Simulation summary

At the HSE06@PBE level, tetragonal BaPbHf2O6 (space group P4/mmm) (+3.6% shear deformation between [100] and [001]) shows a calculated Eg of 4.79 eV. At the GGA-PBEsol level, 14H-SiC (space group P3m1) (-3.6% biaxial strain in the (0001) plane) shows a cell parameter a of 2.974 Å, a cell length c of 35.61 Å, a density of 3.418 g/cm^3, an average distance from each atom to its closest neighbor of 1.840 Å, a shortest C nearest-neighbour distance of 1.840 Å and a longest C bond length in the first coordination shell of 1.885 Å. In experiments on unstrained SiC (6H, P63mc), the density is 3.21 g/cm³. In experiments on unstrained SiC (P3m1), a = 3.08, c = 35.277 Å (diffraction). According to r²SCAN, Nb2MoRu9 (space group P4/mmm) (at 6 GPa) has a change in cell volume of -1.914 %. According to r²SCAN, orthorhombic Zn3Se2S (space group Cmc21) has a calculated Eg of 2.19 eV. At the PET-OMat-S (machine-learned potential) level, monoclinic Cd5PbS6 (space group Cm) shows an average volume per atom of 27.7 Å3/atom. At the GGA-PBEsol level, B20 RuSi shows a ΔEf of -0.68 eV atom⁻¹. Experimentally, RuSi (phase not stated) has a formation enthalpy of -84.098 kJ/mol. According to rev-vdW-DF2, TiMoSTe3 (space group P3m1) (-2.25% uniaxial strain along [0001], other dimensions held) has an average distance from each atom to its closest neighbor of 2.643 Å, a shortest S nearest-neighbour distance of 2.417 Å and a longest S bond length in the first coordination shell of 2.417 Å. According to mBJ, Li3Cu5O4 (space group C2) has an average electron effective mass of 1.78 mₑ. At the HSE06+D3(BJ) level, a 2D sheet of LiCuBr2 (εyy = +1%, other strain components zero, y in-plane and ⊥ shortest lattice vector) (remark: doubtful: the reference from which the result counts may be unsound) shows an EA of 2.71 eV. According to LDA, orthorhombic PbZn2SeTe2 (space group Imm2) (remark: doubtful) has a hole effective mass mh* harmonically averaged over directions of 0.484 mₑ. At the SCAN level, monoclinic ordered GeSe0.75Te0.25 (space group Pm) shows a calculated Eg of 0.71 eV. At the PET-OMat-S (machine-learned potential) level, orthorhombic Fe2Co3Ni3 (space group Pmmm) (+1.2% axial strain in the [100] direction) shows an average volume per atom of 11.0 Å3/atom. According to GGA-PBEsol, K2TaNbO6 (space group Amm2) (-0.75% biaxial strain in the (001) plane) has a lowest ω_opt(Γ) (< 0 if imaginary) of -51.94 cm^-1, an orientationally averaged electronic relative permittivity εr,∞ of 5.572 and a directionally averaged long-wavelength refractive index of 2.360. Experiment gives KTa0.5Nb0.5O3 (alloy) a refractive index of 2.275 (film, at 488 nm). At the GGA-PBE level, SnSiO4 (space group Pmma) (at 6 GPa) shows an average electron effective mass of 0.55 mₑ. At the GW (G0W0@PBE) level, cubic CsPbBr3 (space group Pm-3m) shows a calculated minimum direct energy gap of 2.422 eV. According to r²SCAN, hexagonal Au3Cu3Sn2 (space group P-6m2) ((0001) plane strained biaxially by +2%) has a lattice strain perpendicular to the (0001) planes of -2.170 %. At the GGA-PBE level, monoclinic ordered NiSi0.25Ge0.75 (space group Pm) (ε_biax = +2.4% in the (010) plane, all other strains zero) (remark: doubtful) shows an E_strain of 13.60 meV per atom. According to PET-OMat-S (machine-learned potential), IrCoNi2Si4 (space group Pm) has a ΔEf of -0.54 eV atom⁻¹. At the PET-MAD-S 1.6 (machine-learned potential) level, NbVO5 (space group Cm) (-3.6% biaxial strain in the (001) plane, other dimensions held) shows an E_strain of 42.01 meV per atom and a ⟨σ∥⟩ (tension positive) of -15.05 GPa. According to MACE-MPA-0 (machine-learned potential), PdCr2RuP4 (space group P-3m1) (+1.2% biaxial strain in the (0001) plane) has an E_strain of 2.599 meV per atom and a ⟨σ∥⟩ (tension positive) of 2.619 GPa. At the GGA-PBE level, Cd3SnS4 (space group Pm-3m) (remark: doubtful: it includes the strain energy of another functional's geometry) shows a ΔEf of -0.47 eV atom⁻¹. According to GGA-PBE, monoclinic MnFe2Pt3 (space group P2/m) has a density of states N(E) averaged over approximately EF ± 0.2 eV of 0.639 states/eV per atom, a spin polarisation near the Fermi level of -20.47 % and a maximum local spin moment of 3.526 μ_B. According to SCAN, Li2TaNbO6 (space group Amm2) has a calculated Eg of 3.90 eV. According to rigid-ion Morse (force field), γ-Mg2SiO4 (remark: without LO-TO splitting) has a highest optical phonon frequency at Γ of 881 cm^-1. When Mg2SiO4 (Fd-3m) is measured, the highest zone-centre phonon is 837 cm⁻¹ (spinel, powder, micro-Raman). At the SevenNet-0 (machine-learned potential) level, NaNbO2 (space group P3m1) shows a ΔE relative to the P63/mmc configuration of 528.9 meV per atom. At the GGA-PBEsol level, a 2D sheet of SnPtS4 shows a calculated Eg of 1.20 eV. According to GGA-PBEsol, Fe2Co3Pt7Mn2 (space group P4mm) has a density of states N(E) averaged over approximately EF ± 0.4 eV of 1.065 states/eV per atom, a spin polarisation near the Fermi level of -34.41 % and a maximum local spin moment of 3.555 μ_B. According to SevenNet-l3i5 (machine-learned potential), orthorhombic ordered Sn0.25Si0.75O2 (space group Immm) has a bulk elastic modulus of 230 GPa. According to GFN1-xTB (tight binding), Nb (space group Fm-3m) has an average volume per atom of 19.2 Å3/atom. When Nb (Im-3m) is measured, the volume is 18.07 Å³/atom (diffraction). At the r²SCAN level, elpasolite Rb2NaYF6 (space group Fm-3m) (remark: doubtful) shows a hole effective mass mh* harmonically averaged over directions of 4.545 mₑ. At the GGA-PBEsol level, orthorhombic Hf4CN3 (space group Cmmm) shows a cell parameter a of 6.421 Å, a unit-cell edge length b of 9.069 Å, a cell length c of 3.206 Å, a density of 13.66 g/cm^3 and an average distance from each atom to its closest neighbor of 2.259 Å. At the LDA level, tetragonal Ti2Ag (space group I4/mmm) shows a density of states N(E) averaged over approximately EF ± 0.2 eV of 0.668 states/eV per atom and an average Fermi velocity of 3.451 10⁵ m/s.